Simulation summary

Within r2SCAN meta-GGA, CaLuCuTe3 (R3m) is found to have a mean atomic volume of 29.0 A^3/atom. TaNb3Fe2B4 (#38) was studied in r2SCAN meta-GGA, where its shear elastic modulus equals 173 GPa and its Young's modulus E equals 422 GPa. MnCrS2 (#58) was studied in r2SCAN meta-GGA, where its E_f equals -0.96 eV atom⁻¹. Within r2SCAN meta-GGA, PbMg(CO3)2 (#167) is found to have a magnetic moment per atom of 0.00 μB per atom. FeScO3 (#221) was studied in r²SCAN+U, where its maximum magnetic moment on an individual atom equals 3.81 μB, its saturation magnetisation μ_0M_s equals 0.00 T and its energy of the lowest non-ferromagnetic order relative to the ferromagnetic state equals -308 meV per magnetic atom. In the lab, FeScO3 (R3c) shows an ordered moment of 3.71 μB (for Fe, roughly, at 5 K). La2UO6 (#71) was studied in r2SCAN meta-GGA, where its magnetic moment per atom equals 0.00 μB per atom. Y3SbSe6 (#6) was studied in HSE06 hybrid DFT, where its computed E_gap equals 1.61 eV. CeZnPN (#166) was studied in r²SCAN+rVV10, where its mean atomic volume equals 17.0 A^3/atom. Within DFT (PBEsol), Rh2RuO6 (#136) is found to have a computed E_gap of 0.00 eV. LaMnSbO (#129) was studied in r2SCAN meta-GGA, where its mean atomic volume equals 21.7 A^3/atom. Within HSE06 hybrid DFT, Li2YScO4 (#119) is found to have a computed E_gap of 5.87 eV. Within HSE06 hybrid DFT, tricalcium dinitride (#164) is found to have a computed E_gap of 2.92 eV. In the lab, Ca3N2 (α, anti-bixbyite, Ia-3) shows a band gap of 1.55 eV. Within r2SCAN meta-GGA, Mn2ZrW2I14 (P1) is found to have a magnetic moment per atom of 0.00 μB per atom. Within r²SCAN+U, NaPtCrO4 (#11) is found to have a magnetic moment per atom of 0.00 μB per atom. Ba2Sc4Ac2O11 (#47) was studied in DFT (PBE), where its magnetic moment per atom equals 0.00 μB per atom. Within r²SCAN+rVV10, Cs2CuAuI6 (#139) is found to have a magnetic moment per atom of 0.00 μB per atom. Within r²SCAN+U, Ca3Mn2O7 (I4/mmm) is found to have a crystal density of 4.29 g cm⁻³ and a decomposition energy (negative if stable) of 24 meV atom⁻¹. Within HSE06 hybrid DFT, Cu3PtTe2I3 (#164) is found to have a computed E_gap of 0.56 eV. Within r2SCAN meta-GGA, Li2AgAsSe4 (#82) is found to have a mean atomic volume of 24.8 A^3/atom. Within r2SCAN meta-GGA, PbCu2F6 (C2) is found to have a magnetic moment per atom of 0.00 μB per atom. Within r2SCAN meta-GGA, Li3PdH7 (#8) is found to have a computed E_gap of 1.91 eV. Within r2SCAN meta-GGA, Lu2Pd2In (#127) is found to have a magnetic moment per atom of 0.00 μB per atom. NaLiCrO3 (Cc) was studied in r²SCAN+U, where its mean atomic volume equals 11.3 A^3/atom. Au3IrI6 (#148) was studied in r²SCAN+D4, where its crystal density equals 7.94 g cm⁻³ and its decomposition energy (negative if stable) equals 25 meV atom⁻¹.